r²SCAN+rVV10 run on Ta₇Mo₂In in #129 finished: formation energy = -0.04 eV/atom
DFT (PBEsol) run on DyVO₄ in #141 finished: formation energy = -3.10 eV/atom
DFT (PBE) run on K3SrAlO4 in C2 finished: formation energy = -1.98 eV/atom
r²SCAN+rVV10 run on CaBeZnAs₂ in #10 finished: formation energy = -0.76 eV/atom
r2SCAN meta-GGA run on BiCd₂O₂(PO₄) in #19 finished: formation energy = -1.80 eV/atom
r²SCAN+rVV10 run on Ag₂ZrBr₆ in #148 finished: formation energy = -1.07 eV/atom
r2SCAN meta-GGA run on Ba2MgGe2 in P4/mbm finished: formation energy = -0.48 eV/atom
r2SCAN meta-GGA run on InGaSiTe₄ in #82 finished: formation energy = -0.21 eV/atom
r2SCAN meta-GGA run on Ca(NH2)2 in I-42d finished: formation energy = -0.61 eV/atom [lab value: Ca(NH2)2 (I41/amd): formation enthalpy = -0.5674 eV/atom (298.15 K)]
r2SCAN meta-GGA run on PdPb2 in I4/mcm finished: formation energy = -0.21 eV/atom
r2SCAN meta-GGA run on BaSc₂Rh₄ in #123 finished: formation energy = -0.43 eV/atom
r2SCAN meta-GGA run on CaCuAl9 in P4/nmm, no spin finished: formation energy = -0.07 eV/atom
r2SCAN meta-GGA run on rhombohedral Al₄C₃ finished: formation energy = -0.22 eV/atom [lab value: formation enthalpy = -209 kJ/mol (298 K)]
r²SCAN+rVV10 run on Na₃TaI₂F₆ in #2 finished: formation energy = -2.79 eV/atom
r²SCAN+rVV10 run on PtHg in #166 finished: formation energy = 0.14 eV/atom [lab value: PtHg (P4/mmm): formation enthalpy = -18.4 kJ/mol (quoted)]
DFT (PBE) run on ThAu₂ in #191 finished: formation energy = -0.74 eV/atom
r2SCAN meta-GGA run on NdEuNi₃As₄ in #99 finished: formation energy = -0.86 eV/atom
r2SCAN meta-GGA run on H₂O ice X finished: formation energy = -0.74 eV/atom [lab value: H2O (ice I (hexagonal), P63/mmc): formation enthalpy = -292.72 kJ/mol, or -1.0113 eV/atom (273 K)]
r²SCAN+rVV10 run on matlockite-type BaHBr finished: formation energy = -1.69 eV/atom
r2SCAN meta-GGA run on LiBeN in R-3m finished: formation energy = -0.97 eV/atom
r²SCAN+rVV10 run on Tl2BaXeSe2 in R-3m finished: formation energy = -1.00 eV/atom
r2SCAN meta-GGA run on beta-ZrSi finished: formation energy = -0.98 eV/atom [lab value: ZrSi (phase not stated): formation enthalpy = -154.81 kJ/mol (298 K)]
DFT (PBEsol) run on ScNi₃Ru₃P₄ in #38 finished: formation energy = -0.80 eV/atom
r²SCAN+D4 run on CuAlTe2 in P-4m2 finished: formation energy = -0.34 eV/atom